DFT results

DFT-PBEsol gives Li₂IrIn (F-43m) a volume of 15 Å³/atom. As measured, Li2IrIn (Fm-3m) has a volume of 17.01 Å³/atom (diffraction). DFT-r2SCAN gives CoRh2IrS6 (R-3) a net magnetic moment of 0.0 μB/atom. DFT-PBEsol predicts that LiSc₃O₄ (Pm-3m) has a formation energy of -3.1 eV/atom. r2SCAN+rVV10 predicts that Mg₂AlTaO₆ (R3) has a net magnetic moment of 0.0 μB/atom. r2SCAN+rVV10 gives PbIn₂Se₄ (Cccm) a volume of 28 Å³/atom. r2SCAN+rVV10 predicts that KAlP₂O₇ (P2₁/c) has a density of 2.96 g/cm³, an energy above competing phases of -45 meV/atom and a cohesive energy of 5.64 eV/atom. Measurements on it find a density of 2.927 g/cm³ (monoclinic, calculated from X-ray cell). the Bethe-Salpeter equation (on r2SCAN's bands) predicts that Li₄ZnO₃ (I-4m2) has a binding energy of the lowest singlet exciton by the Bethe-Salpeter equation of 0.830 eV, a height of the first bright exciton above the lowest singlet of 0.000 meV, a total oscillator strength of the first bright exciton of 3.39 per nm³ and a height of the lowest singlet exciton above the lowest triplet of 190.5 meV. DFT-r2SCAN gives Mg₂Ga (Pnma) a formation energy of -0.1 eV/atom. In experiments on Mg2Ga (P-62c), the formation enthalpy is -27.2 kJ/mol (derived from measured fusion and liquid mixing enthalpies, fusion and mixing calorimetry). r2SCAN+rVV10 gives TiO₂ (P-31m) an energy above competing phases of 80 meV/atom. DFT-r2SCAN gives CaPbBr₄ (P2₁/c) a hole mass in the heaviest direction of 2.17 mₑ, a holes' distance to the next band at their edge of 0.46 eV, an electrons' least distance to the next band, among the states near their edge of 0.09 eV, a holes' least distance to the next band, among the states near their edge of 0.36 eV, a mean mass of the heavier carrier in r2SCAN of 0.99 mₑ and a ratio of the heavier carrier's mean mass to the lighter one's in r2SCAN of 1.18. r2SCAN+rVV10 with independent particles and HSE06's gap predicts that Ba₂ZnN₂ (I4/mmm) has an electronic permittivity by independent particles of 6.25, a spread of the onset of absorption between polarisations of 0.59 eV, a limiting solar efficiency of a film 500 nm thick of 24.6 % and an absorption coefficient at 589 nm of 7.97 per μm. DFT-r2SCAN gives SrGeH (Cmcm) a phonon-limited resistivity at 300 K of 46 μΩ cm.